Compound  Space group  Case  Functional  Remark  Result  expt.
Sn2S3Se  -  sheet  DFT-PBE  -  computed bandgap 1.07 eV  -
O3PbSn  Pnma, orthorhombic  -  MACE-MPA-0 (machine-learned potential)  -  E_form -1.54 eV/atom  -
rock-salt PbTe  Fm-3m  -  DFT-PBE  -  volume 35.4 Å^3/atom  volume 33.60 Å³/atom (diffraction)
AlGaS3  Cm, monoclinic  -  DFT-PBEsol  -  volume 18.8 Å^3/atom  -
Pb2STe  C2/m, monoclinic  +3% uniaxial strain along [001], other dimensions held  DFT-PBEsol  -  electron band mass 0.13 m0  -
S3Se7Sn5  Cm, monoclinic  +3.6% shear strain between [010] and [100]  PBE+D3(BJ)  -  energy difference ΔE with respect to the unstrained lattice 3.310 meV/atom; τ_shear 1.194 GPa  -
O6ReSr2V  Fm-3m, cubic  -  AM05  -  E_form -2.40 eV/atom  -
Co2NbRu  P4/mmm, tetragonal  -  PET-OMat-S (machine-learned potential)  -  stiffness matrix element C44 150.8 GPa; ν_H 0.282; aggregate compressional wave velocity V_P 6.161 km/s; polycrystalline transverse sound velocity 3.396 km/s; Θ_D (elastic) 478.6 K  -
Bi2SeTe  P3m1, trigonal  +2.25% biaxial strain in the (0001) plane  revPBE+D3(BJ)  -  energy difference ΔE with respect to the unstrained lattice 6.547 meV/atom; average in-plane stress (tensile positive) 1.498 GPa  -
Ge7Sn  Cm, monoclinic  -  DFT (LDA)  -  E_form 0.05 eV/atom  -
B2 FeRh  -  -  SCAN  -  magnetic moment 2.20 μB/atom  saturation moment per atom 1.85 μB (CsCl-type, polycrystal, 52.0 at.% Rh; high-temperature ferromagnetic phase, extrapolated to 0 K, magnetization)
VWS2Se2  P3m1  on the lattice of TaWS2Se2  DFT (LDA)  -  DOS near E_F (about ±0.2 eV) 0.474 states/eV per atom; spin polarisation in the vicinity of the Fermi level -23.24 %; largest on-site spin moment 0.446 Bohr magnetons  -
In4N3As  Amm2  -1% biaxial strain in the (010) plane  DFT (LDA)  -  volume 17.8 Å^3/atom  -
SSeZn2  P-4m2, tetragonal  +2.25% biaxial strain in the (001) plane, other dimensions held  LAK  -  energy difference ΔE with respect to the unstrained lattice 8.404 meV/atom; average in-plane stress (tensile positive) 2.681 GPa  -
AlGa2N3  Imm2, orthorhombic  -  HSE06@PBE  -  computed bandgap 3.79 eV  AlGa2N3 (alloy, P63mc): band gap 4.09 eV (film, photoluminescence peak)
AlGaSb2  F-43m, cubic  -  DFT-PBE  -  relative energy vs. P-4m2 ordering -0.564 meV/atom  -
MgSeSnTe  P3m1, trigonal  on the lattice of PbMgSeTe  DFT-PBE  without LO-TO splitting  highest Γ-point phonon frequency 244 cm-1  -
MoNb6N7  R-3m  -  PET-OMat-S (machine-learned potential)  -  bulk elastic modulus 266 GPa  -
Ba2BiO6Ta  Pmm2, orthorhombic  on the lattice of Pb2BiTaO6  r2SCANh  -  computed bandgap 2.60 eV  Ba2BiO6Ta (R-3): band gap 3.2 eV (film, 40 nm, optical absorption)
CuN2TiTl  P-4m2, tetragonal  -  DFT-r2SCAN  -  DOS near E_F (about ±0.2 eV) 0.188 states/eV per atom  -
Ag3Sn  Pm-3m, cubic  -  DFT (LDA)  -  DOS near E_F (about ±0.2 eV) 0.314 states/eV per atom; Fermi-surface average of v_F 11.26 10⁵ m/s  -
AgAlNi  R3m, rhombohedral  -  SevenNet-l3i5 (machine-learned potential)  -  volume 15.3 Å^3/atom  -
Pb2NbSnO6  P4/mmm  -  MS2  doubtful: it includes the strain energy of another functional's geometry  E_form -1.76 eV/atom  -
3R-MoSSe  R3m  -3% biaxial strain in the (0001) plane  PBE+D3(BJ)  -  volume 17.5 Å^3/atom  -